ordered Ga<sub>0.75</sub>Al<sub>0.25</sub>N [#160] by r²SCAN => computed minimum vertical band gap 2.615 eV; vs experiment: Ga0.75Al0.25N (alloy, P63mc): band gap = 3.95 eV (film, 106 nm, 300 K, spectroscopic ellipsometry)
ordered AlP<sub>0.25</sub>As<sub>0.5</sub>Sb<sub>0.25</sub> [#82] by PET-OMat-S (machine-learned potential) => heat of formation -0.41 eV per atom